{"formula": "monoclinic Bi1 Te3 Y1", "sg": "P2₁/m, monoclinic", "xc": "r2SCAN+rVV10", "nearest neighbours (Bi–Te) [Å]": 3.02, "nearest neighbours (Y–Te) [Å]": 3.03}
{"formula": "orthorhombic Co2 Ni1 Rh3", "sg": "Cmmm, orthorhombic", "xc": "r²SCAN", "volume [Å³ per atom]": 12.6}
{"formula": "tetragonal As2 Bi1 Pd4 Sr1", "sg": "P4/mmm, tetragonal", "xc": "r²SCAN", "field gradient Vzz (Sr) [×10²¹ V/m²]": -2.34, "field gradient's asymmetry (Sr)": 0.00, "quadrupole coupling size (Sr) [MHz]": 17.2, "highest NQR line (Sr) [MHz]": 2.87, "field gradient Vzz (Bi) [×10²¹ V/m²]": 17.5, "field gradient's asymmetry (Bi)": 0.00}
{"formula": "hexagonal Ir3 Ti5", "sg": "P6₃/mcm, hexagonal", "xc": "r²SCAN", "electrons per atom (filled shells, Ti 3d)": 2.9, "band centre from the Fermi level (filled shells, Ti 3d) [eV]": -2.05, "electrons per atom (filled shells, Ir 5d)": 8.0, "band centre from the Fermi level (filled shells, Ir 5d) [eV]": -3.46}
{"formula": "orthorhombic Al3 Co1 Y1", "sg": "Pnma, orthorhombic", "xc": "r²SCAN", "unscreened plasma energy of free electrons [eV]": 3.12, "least unscreened plasma energy over polarisations [eV]": 2.01, "lowest plasmon [eV]": 15.47, "sunlight absorbed by an opaque piece [%]": 45, "daylight through a 10 nm film [%]": 28, "width of hyperbolic range [eV]": 0.00}
{"formula": "CaPdPt2O6", "sg": "Cmmm", "xc": "r²SCAN", "electrons per atom (filled shells, Pd 4d)": 8.5, "band centre from the valence band top (filled shells, Pd 4d) [eV]": -2.56, "electrons per atom (filled shells, Pt 5d)": 7.6, "band centre from the valence band top (filled shells, Pt 5d) [eV]": -4.22, "electrons per atom (filled shells, O 2p)": 4.9, "band centre from the valence band top (filled shells, O 2p) [eV]": -4.46}
{"formula": "tetragonal Pd2 Y7 Zn1", "sg": "P4/mbm, tetragonal", "xc": "r²SCAN", "nearest neighbours (Y–Pd) [Å]": 2.90, "nearest neighbours (Y–Zn) [Å]": 3.11}
{"formula": "β-PtI2", "sg": "P21/c", "xc": "r2SCAN+rVV10", "mean Bader basin volume (Pt) [Å³]": 22.6, "mean Bader basin volume (I) [Å³]": 37.2}
{"formula": "tetragonal potassium aluminum tetrafluoride", "sg": "P4/mbm, tetragonal", "xc": "r2SCAN with spin–orbit coupling", "valence spin splitting [meV]": 0.00, "valence spin splitting coefficient α [eV Å]": 0.00, "conduction spin splitting [meV]": 0.00, "conduction spin splitting coefficient α [eV Å]": 0.00}
{"formula": "tetragonal Co1 In1 La2 Y1", "sg": "P4/mmm, tetragonal", "xc": "r²SCAN", "volume [Å³ per atom]": 28.8}
{"formula": "trigonal Bi1 O8 Rb1 Se2", "sg": "P-3, trigonal", "xc": "r²SCAN", "hole mass (in the ab plane) [m_e]": 9.0, "hole mass (along c) [m_e]": 6.1}
{"formula": "Ruddlesden–Popper SrTb₂Fe₂O₇", "xc": "HSE06", "remark": "4f levels left out", "computed band gap [eV]": 3.82}
{"formula": "B-type thulia", "observed": "Tm2O3 (Ia-3): band gap 5.48 eV (optical spectra)", "xc": "HSE06", "remark": "4f levels left out", "computed least direct gap [eV]": 5.95}
{"formula": "monoclinic C₉H₁₅CoNO₇P₂", "sg": "Cc, monoclinic", "xc": "r2SCAN+rVV10", "quadrupole coupling size (Co) [MHz]": 101, "highest NQR line (Co) [MHz]": 21.4}
{"formula": "Nb2Ni3Rh3", "sg": "Pmmm", "xc": "r²SCAN", "nearest neighbours (Nb–Rh) [Å]": 2.63, "nearest neighbours (Ni–Ni) [Å]": 2.63, "nearest neighbours (Ni–Rh) [Å]": 2.63}
{"formula": "monoclinic C₁₂H₁₆CuN₄O₄", "sg": "P2₁/c, monoclinic", "xc": "r2SCAN+rVV10", "gap slope with pressure [meV/GPa]": -30.7, "computed gap slope with log volume [eV]": 0.53, "computed least direct gap slope with log volume [eV]": 0.54, "hydrostatic bulk modulus [GPa]": 17.3}